A film with its surfaces parallel to the (110) planes of SiO2 (thickness ≈ 12 Å, Se substituted for the outermost O) was studied in HSE06@PBE, where its electron affinity (EA) equals 3.5 eV. Experimentally, BaSe (cubic, Fm-3m) has an electron affinity of 0.95 eV (298 K). Within PBE+D3, the (110) surface of rock-salt BaSe (film thickness 9.4 Å) is found to have an electron affinity (EA) of 2.0 eV. The (11-20) surface of HfTaC2 in R-3m (8.0 Å film) was studied in DFT-PBEsol, where its γ_surf equals 3.7 J m⁻². A film with its surfaces parallel to the (110) planes of RuHf (thickness ≈ 9 Å, Zr substituted for the outermost Hf) was studied in DFT-PBEsol, where its ⟨dNN⟩ equals 2.712 Å, its thickness between the outermost atoms equals 6.911 Å and its substituent–host NN distance in the slab equals 2.781 Å. As measured, undoped Ti3La4O12 (R-3) has a band gap of 3.9 eV (powder, diffuse reflectance). Within DFT-r2SCAN, a zirconium-for-lanthanum substitution (Zr_La) (6-fold site) in Ti3La4O12 in R-3, No. 148 (1 out of 8) is found to have a calculated maximum bandgap in the neighbourhood of the Fermi energy of 2.905 eV and a calculated E_LUMO − E_HOMO of 0.000 eV. The (11-20) surface of YAlO3 in P3m1, No. 156 (film thickness 9.9 Å) was studied in DFT-PBE, where its electron affinity (EA) equals 1.8 eV. A bismuth-for-tungsten substitution (Bi_W) in MoWS4 in P-6m2, No. 187 (1 out of 4) was studied in PBE+D3(BJ), where its lattice parameter a equals 3.258 Å, its unit cell dimension c equals 11.92 Å, its mean distance between the dopant and its 6 nearest neighbours equals 2.620 Å and its relative variation of the volume per atom equals 5.326 %. Within DFT-PBEsol, the (11-20) surface of W2CSi in P-6m2, No. 187 (film thickness 5.9 Å) is found to have a γ_surf of 2.9 J m⁻². The (001) surface of B1 YSb (film thickness 15.3 Å) was studied in PET-OMat-S (machine-learned potential), where its γ_surf equals 0.5 J m⁻². Within MACE-MPA-0+D3(BJ) (machine-learned potential), H5AsP2O10 in P-1 is found to have an atomic volume of 10 Å3/atom. Within DFT-PBEsol, Si substituting for As in marcasite-type RuAs2 in Pnnm (1 in 16) is found to have a ΔE_sub of 0.7 eV. The (11-20) surface of CdMgS2 in P3m1, No. 156 (film thickness 4.1 Å) was studied in DFT (LDA), where its electron affinity (EA) equals 3.8 eV. Within MACE-MPA-0 (machine-learned potential), In3AsSb2 in P-3m1 is found to have an E_form of 0.0 eV per atom. A neutral indium vacancy (V_In) in NaCl-type InP (32-atom host supercell) was studied in PBE+D3(BJ) (remark: doubtful), where its density of electronic states g(E) within roughly 0.4 eV on either side of the Fermi level equals 0.524 states/eV per atom. Within DFT-r2SCAN, an arsenic-for-sulfur substitution (As_S) in α-Hg3S2Cl2 (1 out of 8) is found to have a total magnetization of the cell of 1 μB and a maximum atom-resolved spin moment of 0.302 μB. Within DFT-PBE, MgNa4Te2BrCl in I4mm, No. 107 is found to have a bulk elastic modulus of 19 GPa.